GGA-PBE gives Li2MgBi [P4/mmm] an incompressibility of 31 GPa.
GGA-PBEsol gives TaCrTe₄ [No. 65] a mass density of 7.709 g/cm³, an average distance from each atom to its closest neighbor of 2.654 angstrom, a unit cell dimension a of 9.101 angstrom, a length of lattice vector b of 9.273 angstrom, a c of 3.794 angstrom and a ⟨d⟩ from the Te site to its 3 NNs of 2.686 angstrom.
PW91 predicts that hcp Fe [P63/mmc] (+3% uniaxial strain along [11-20]) (remark: doubtful) has a D(E) averaged from about 0.2 eV below to about 0.2 eV above EF of 1.307 states/eV per atom, an average Fermi velocity of 3.467 10⁵ m/s, a strain energy per atom of 12.17 meV per atom and an axial stress under uniaxial loading (tensile positive) of 12.11 GPa.
GGA-PBEsol predicts that ordered In₀.₅Al₀.₅Sb [No. 160] (+0.75% biaxial strain parallel to (0001)) has a lowest Γ-point phonon frequency excluding acoustic modes (imaginary reported as negative) of 38.81 cm^-1.
GGA-PBE gives BaCaRu2O6 [Imm2] a mass density of 6.262 g/cm³, an average distance from each atom to its closest neighbor of 2.107 angstrom, a unit cell dimension a of 5.651 angstrom, a length of lattice vector b of 7.903 angstrom, a c of 5.647 angstrom and a ⟨d⟩ from the Ca site to its 12 NNs of 2.820 angstrom.
GGA-PBEsol gives BiNaTe₂ [No. 160] a CBM effective mass of 0.36 m_e.
r2SCAN meta-GGA predicts that HfTi₂BaO₆ [No. 123] (at 4 GPa) has a unit cell dimension a of 3.899 angstrom, a c of 7.639 angstrom, a mass density of 7.258 g/cm³, an average distance from each atom to its closest neighbor of 2.061 angstrom, a distance from oxygen to the closest atom in its first coordination shell of 1.828 angstrom and a maximum first-shell bond length around oxygen of 1.991 angstrom.
In experiments on unstrained InP (F-43m), the volume is 25.27 Å³/atom (diffraction). GGA-PBEsol predicts that zinc-blende InP (+1.5% biaxial strain parallel to (001)) has an average volume per atom of 25.6 Å^3/atom.
GGA-PBE gives NiCo₇Fe₈ [No. 123] (+2% biaxial strain parallel to (001)) a unit cell dimension a of 2.903 angstrom, a c of 22.11 angstrom, a mass density of 8.178 g/cm³, an average distance from each atom to its closest neighbor of 2.472 angstrom, a distance from cobalt to the closest atom in its first coordination shell of 2.457 angstrom and a maximum first-shell bond length around cobalt of 2.482 angstrom.
PW91 gives Al₅Ag₂Ni [No. 25] a D(E) averaged from about 0.2 eV below to about 0.2 eV above EF of 0.359 states/eV per atom.
GGA-PBEsol gives TiHfSrBaO₆ [No. 216] (-1.5% biaxial strain parallel to (001)) a calculated direct band gap of 2.459 eV.
GW (G0W0@PBE) predicts that GeSi₅C₆ [No. 156] has a calculated direct band gap of 4.016 eV.